Calculated properties

Within r²SCAN, LiScGeO4 (space group No. 62) is found to have a bulk modulus of 104 GPa.
Sc6Mg2N (space group Fm-3m) was studied in r²SCAN, where its bulk modulus equals 65 GPa.
Cd3(AsO4)2 (space group No. 14) was studied in r2SCAN+rVV10, where its bulk modulus equals 58 GPa.
Ba2AgAl7 (space group No. 99) was studied in r²SCAN, where its bulk modulus equals 56 GPa.
Within r²SCAN, BaAl2Si2 (space group No. 139) is found to have a bulk modulus of 50 GPa.
Within r2SCAN+U+rVV10, Ti4VO8 (space group No. 1) is found to have a bulk modulus of 114 GPa.
MgAl2S4 (space group No. 166) was studied in r2SCAN+rVV10, where its bulk modulus equals 43 GPa.
Within r²SCAN, RbCO2N5 (space group No. 9) is found to have a bulk modulus of 15 GPa.
Zn3BeSe4 (space group I-42m) was studied in r2SCAN+rVV10, where its bulk modulus equals 71 GPa.
CeNi(BO3)2 (space group No. 148) was studied in r2SCAN+U, where its bulk modulus equals 151 GPa.
Within r2SCAN+rVV10, LaBiSe3 (space group No. 62) is found to have a bulk modulus of 49 GPa.
CaTlBi2 (space group P4/mmm) was studied in r2SCAN+rVV10, where its bulk modulus equals 44 GPa.
Within LDA, NaLaPb2 (space group No. 123) is found to have a bulk modulus of 49 GPa.
Within r²SCAN, TmAgSi (space group No. 189) is found to have a bulk modulus of 101 GPa.
Within r2SCAN+rVV10, Sr3SbAs2 (space group P-62m) is found to have a bulk modulus of 41 GPa.
When ZrSiTe (P4/nmm) is measured, the bulk modulus is 40.9 GPa (single crystal, high-pressure single-crystal X-ray diffraction). ZrSiTe (space group No. 129) was studied in r²SCAN, where its bulk modulus equals 40 GPa.
Within r²SCAN, Ca7HgHf12O32 (space group No. 8) is found to have a bulk modulus of 125 GPa.
Lu7Y8InO16(O2)8 (space group No. 8) was studied in r²SCAN, where its bulk modulus equals 165 GPa.
GdYPt (space group No. 62) was studied in r2SCAN+rVV10, where its bulk modulus equals 75 GPa.
CuPt-ordered InSb0.5As0.5 (space group No. 160) was studied in r2SCAN+rVV10, where its bulk modulus equals 51 GPa.
As measured, MnTiO3 (R-3) has a bulk modulus of 170 GPa. Within r2SCAN+U+rVV10, pyrophanite (MnTiO3) (space group No. 148) is found to have a bulk modulus of 181 GPa.
ordered AgIn0.5Ga0.5O2 (space group No. 12) was studied in r²SCAN, where its bulk modulus equals 140 GPa.
Within r²SCAN, Ca7SiN6 (space group Pbcn) is found to have a bulk modulus of 87 GPa.
Within r2SCAN+rVV10, KZnAs (space group No. 129) is found to have a bulk modulus of 34 GPa.